First-principles data

CsGaP2 [P21/c] / strained cells' stresses (r²SCAN) / input longitudinal modulus for the AMSET calculation 56 GPa
Ba2OSe [Pmmn] / r²SCAN+rVV10 / K0 47 GPa
TlCu3Sc2S5(1 3 0) surface [Cmcm] / r2SCAN / IP 4.66 eV
MgZnAl2Sb2Te2 [P21] / r2SCAN / calculated band-gap energy 2.00 eV
rock-salt InN [Fm-3m] / r2SCAN / λ (r2SCAN, electron doping of 0.1 e/atom) 0.27 / α²F-weighted log-average phonon energy from r2SCAN with 0.1 excess electrons per atom 45.9 meV / anisotropic Tc at a doping of 0.1 electrons per atom (r2SCAN) 0.0 K / r2SCAN superconducting transition temperature at a doping of 0.1 electrons per atom 0.0 K [observed: InN (P63mc): superconducting temperature = 3 K]
LiIrMo3O8 [P63mc] / r²SCAN+U / K0 193 GPa
Hf2Zr2Os2PdPtSb4(1 0 0) surface [Pmm2] / r2SCAN / surface energy per unit area 1.75 J m⁻²
SmScS3 [Pnma] / HSE06+D3 / volume per atom 20.0 Å3/atom
CsKIn2Sb8 [P2] / r²SCAN+rVV10 / mass density 4.95 g/cc / formation energy with respect to competing phases 46 meV/atom / cohesive energy (E_coh) 2.71 eV atom⁻¹
Pt3B2S6 [P6/m] / r2SCAN / K0 25 GPa
LiNiO2 [P21/m] / r²SCAN+U / heat of formation -1.50 eV atom⁻¹ [observed: LiNiO2 (R-3m): formation enthalpy = -593.2 kJ/mol (powder, 298 K, high-temperature oxide melt drop solution calorimetry)]
Ta4ReRu [Cmmm], start: r²SCAN / G₀W₀@r²SCAN / G0W0 quasiparticle lifetime of electrons 2 eV above the Fermi level 11.0 fs / electron λ_inel (2 eV, G₀W₀) 4.6 nm / hot-hole lifetime at 2 eV (G0W0) 14.7 fs / G0W0 hole inelastic mean free path at 2 eV 4.5 nm / electron λ_inel (5 eV, G₀W₀) 0.9 nm
Cs2(NO3)Cl [Pnma] / r²SCAN+rVV10 / pressure derivative of the average refractive index (dn/dP) 29.78 10⁻³ per GPa / maximum stress-optic coefficient 11.1 per TPa / maximum acousto-optical figure of merit n⁶p²/(ρv³) for longitudinal sound waves 32.02 10⁻¹⁵ s³/kg / largest Brillouin scattering figure of merit n⁷p²/ρv 265.8 10⁻⁹ m² s/kg
Na2AuP [Cmcm] / HSE06 / formation energy with respect to competing phases 7 meV/atom
Pt2TiO6 [P42/mnm] / r²SCAN, quasi-harmonic to first order / αV/3 at 300 K (r2SCAN) 3.3 10⁻⁶/K / mean αL (r²SCAN, 300–1000 K) 4.7 10⁻⁶/K / mode-averaged Grüneisen parameter at 300 K calculated with the r²SCAN functional 0.90 / isochoric temperature derivative of pressure at 300 K from r2SCAN 2.46 MPa/K
Ir3Te4 [R-3m] / rev-vdW-DF2 / mass density 11.00 g/cc / formation energy with respect to competing phases 191 meV/atom / density of states at the Fermi level 0.97 per eV per atom